| crystal | space group | case | method | remark | result | experiment |
|---|---|---|---|---|---|---|
| tetragonal Ta4N5 | I4/m | - | DFT-r2SCAN | - | cell length a 6.872 Å; lattice constant c 4.274 Å; mass per unit volume 13.06 g/cm³; mean nearest-neighbor separation 2.107 Å | a = 6.835, c = 4.272 Å |
| hexagonal Hf6Sb2As | P-62m | - | DFT-r2SCAN | - | volume 20.9 Å3/atom | - |
| tetragonal NiCu4 | P4_2/m | at 8 GPa | DFT-r2SCAN | - | cell length a 5.583 Å; lattice constant c 6.906 Å; mass per unit volume 9.653 g/cm³; mean nearest-neighbor separation 2.460 Å; shortest Ni nearest-neighbour distance 2.459 Å; maximum distance from Ni to its first-shell neighbors 2.498 Å | - |
| orthorhombic C4H12Pb | Pnma | - | DFT (LDA) | doubtful: the pseudopotential, basis or grid may have caused an error | conduction-band effective mass 0.67 mₑ | - |
| tetragonal BaInAlO4 | I4mm | - | vdW-DF-cx | without LO-TO splitting | highest phonon wavenumber at q = 0 (without LO–TO splitting) 751 1/cm | - |
| rhombohedral CsNaInBi | R3m | - | DFT-r2SCAN | - | harmonic mean of the directional hole effective masses 0.397 mₑ | - |
| cubic C4H12Br4FeAs | F-43m | at 1 GPa | rVV10 | - | net magnetization 0.23 μB per atom | - |
| hexagonal UCuSb | P6_3/mmc | - | DFT-r2SCAN | doubtful | E_form -0.23 eV/atom | - |
| HfNbInC | P-3m1 | - | OFR2 | - | N(E) within ~0.2 eV of EF 0.292 states/eV per atom | - |
| monoclinic In6NPAs4 | Pm | - | GFN1-xTB (tight binding) | - | volume 25.3 Å3/atom | - |
| rhombohedral HgCdSeTe | R3m | - | PET-OMat-S (machine-learned potential) | - | E_form -0.33 eV/atom | - |
| orthorhombic CaSnBi2O8 | Cmmm | - | TPSS | - | computed E_gap 0.00 eV | - |
| trigonal Nb2GeSTe | P3m1 | - | PET-OMAD-S (machine-learned potential) | doubtful: it includes the strain energy of another functional's geometry | E_form -0.52 eV/atom | - |
| trigonal Zr3CrAl2C2 | P3m1 | - | PET-OMat-S (machine-learned potential) | - | elastic modulus C44 93.03 GPa; Poisson's ratio (Voigt–Reuss–Hill average) 0.223; longitudinal wave speed cL in a polycrystal 6.675 km/s; polycrystalline transverse sound velocity 3.988 km/s; Debye temperature ΘD from the average sound velocity 523.3 K | - |
| Hf2TiIrO8 | C2/m | -4.5% biaxial strain in the (001) plane | MACE-MPA-0 (machine-learned potential) | - | elastic strain energy 36.52 meV atom⁻¹; mean in-plane stress (negative in compression) -10.67 GPa | - |
| orthorhombic BaPb2Hf3O9 | Cmmm | - | DFT-HSE06 | - | computed min. direct gap 4.459 eV | - |